Simulation summary

1. Li$_2$Ca$_4$ZnCd (space group R$\bar{3}$m), +3% biaxial strain in the (0001) plane, other dimensions held: PBEsol mean distance to the closest neighbouring atom 3.252 Å, minimum first-shell coordination distance d$_{min}$ of Ca 3.194 Å, first-shell Ca bond distance (max.) 3.839 Å
2. Zn$_3$SeTe$_2$ (space group I$\bar{4}$m2): mBJ harmonic average of the effective mass of holes over crystal directions 0.329 mₑ
3. GdIr$_3$ (space group Pm$\bar{3}$m): r²SCAN magnetization M 1.72 μB per atom
4. loellingite iron diarsenide: GW (G₀W₀@PBE) computed E$_g$ 0.45 eV; vs measured: band gap 0.2 eV (marcasite, single crystal, electrical resistivity)
5. AuTlAsCl (space group P3m1): PBE+rVV10L (remark: doubtful: it includes the strain energy of another functional's geometry) E$_{form}$ -0.14 eV/atom
6. tin (space group Ia$\bar{3}$): PBE volume per atom 33.8 Å^3/atom; vs measured: Sn (I41/amd): volume 27.05 Å³/atom (diffraction)
7. PtSiCSn (space group P3m1), on the lattice of GeSiCSn: optB88-vdW DOS within ~0.2 eV of E$_F$ 0.322 states/eV per atom
8. Li$_4$AgI$_5$ (space group I4/mmm): PBEsol computed E$_g$ 1.41 eV
9. BaMnAsBi (space group I4/mmm): PET-OMat-S (machine-learned potential) volume per atom 29.6 Å^3/atom
10. ordered Ge$_{0.25}$Si$_{0.75}$ (space group P3m1): HSE06 computed E$_g$ 1.01 eV
11. Zn2SeTe (space group R3m): Stillinger-Weber (force field) volume per atom 25.6 Å^3/atom
12. CdGeO3 (space group R-3c), -2% biaxial strain in the (0001) plane: WC harmonic average of the effective mass of holes over crystal directions 1.785 mₑ
13. TaGe$_2$Sb (space group R3m), +1% biaxial strain in the (0001) plane: PBEsol volume per atom 20.4 Å^3/atom
14. TiWO$_5$ (space group Amm2), +3.6% biaxial strain in the (001) plane: PET-OMat-S (machine-learned potential) E$_{strain}$ 48.89 meV/atom, average in-plane stress (σ$_{xx}$ + σ$_{yy}$)/2 (tensile > 0) 15.08 GPa
15. CdZnSnO$_4$ (space group Imma), -1.5% uniaxial strain along [100]: PBEsol E$_{strain}$ 1.137 meV/atom, σ$_{uniaxial}$ (tensile > 0) -1.746 GPa
16. GdB2C2 (space group P4/mbm): PBE magnetization M 1.39 μB per atom
17. ordered In$_{0.125}$Ga$_{0.875}$Se (space group P3m1), +2.4% shear strain between [1-100] and [0001]: RPBE+D3 computed E$_g$ 0.93 eV
18. MgLa$_2$Ni$_2$ (space group P4/mbm), +1% biaxial strain in the (001) plane: PBEsol volume per atom 21.8 Å^3/atom
19. MgBa2TeO6 (space group Fm-3m), on the lattice of MgPb2TeO6: PBEsol (remark: doubtful) harmonic average of the effective mass of holes over crystal directions 1.157 mₑ
20. rock-salt lead telluride, +1% uniaxial strain along [001]: PET-OMAD-S (machine-learned potential) volume per atom 33.7 Å^3/atom; vs measured: unstrained PbTe (Fm-3m): volume 33.36 Å³/atom (120 K, diffraction)
21. ordered Sc$_{0.5}$In$_{0.5}$N (space group P4/mmm), +1% uniaxial strain along [110]: WC (remark: doubtful) harmonic average of the effective mass of holes over crystal directions 0.590 mₑ
22. manganese sulfide (space group R$\bar{3}$m): PBE+rVV10L+U volume per atom 17.9 Å^3/atom; vs measured: MnS (F-43m): volume 21.95 Å³/atom (diffraction)
23. platinum ditelluride, two-dimensional structure: PBE electron affinity 4.03 eV
24. CuBr2, sheet: HSE06 (remark: doubtful) magnetization M 0.33 μB per atom